Calculated properties

| Formula | Space group | Method | Result | experimental value |
|---|---|---|---|---|
| rhombohedral RbMn4As3 | R3m | r²SCAN+rVV10 | calculated smallest direct band-gap energy Eg,dir 0.70 eV | - |
| hexagonal HgNi2SbTe2 | P63/mmc | r2SCAN meta-GGA | ρ 7.87 g/cm³; energy relative to competing phases 21 meV per atom; E_coh 3.01 eV/atom; density of states at the Fermi level 0.40 per eV per atom | - |
| tetragonal Zr2O3S | P4/nmm | DFT (PBE) | V/N 12.5 Å³ per atom | - |
| orthorhombic PbN2S2 | P212121 | HSE06 hybrid DFT | calculated smallest direct band-gap energy Eg,dir 1.82 eV | - |
| tetragonal K3LaSb2 | I-42d | r²SCAN+rVV10 | ρ 3.26 g/cm³; E_coh 2.88 eV/atom | - |
| tetragonal AgZn2BS4 | P-42m | r²SCANh | calculated band gap Eg 2.10 eV | - |
| orthorhombic LuSbO3 | Pnma | HSE06 hybrid DFT | calculated band gap Eg 3.59 eV | - |
| Na3AsS3 | R3c | r²SCAN+rVV10 | V/N 21.5 Å³ per atom | Na3AsS3 (P213): volume = 22.45 Å³/atom (diffraction) |
| K2BeGe3 | Imm2 | r²SCAN+rVV10 | E_form -0.14 eV/atom | - |
| RbK2Fe2S4 | Cmcm | r2SCAN meta-GGA | V/N 26.3 Å³ per atom | - |
| orthorhombic Tl2CrO4 | Fddd | DFT (PBE) | ρ 6.18 g/cm³; energy relative to competing phases -110 meV per atom; E_coh 4.43 eV/atom | Tl2CrO4 (Pnma): density = 6.91 g/cm³ |
| monoclinic Rb2CeBr4F2 | C2/m | r2SCAN meta-GGA | V/N 33.6 Å³ per atom | - |
| orthorhombic LiTi2Cl6 | Fdd2 | DFT (PBE) | magnetic moment per atom 0.33 Bohr magnetons per atom | - |
| orthorhombic CsNi2AuSe4 | Cmmm | r²SCAN+rVV10 | V/N 27.7 Å³ per atom | - |
| hexagonal GdZrTaB6 | P63/mmc | r2SCAN meta-GGA | largest atomic magnetic moment 6.93 Bohr magnetons; magnetization 0.87 T; magnitude of the spin polarization at the Fermi level 14 %; energy advantage of parallel spin alignment over the best alternative arrangement 3 meV per magnetic atom | - |
| AgCaScTe3 | Cmcm | r²SCAN+rVV10 | E_form -1.20 eV/atom | - |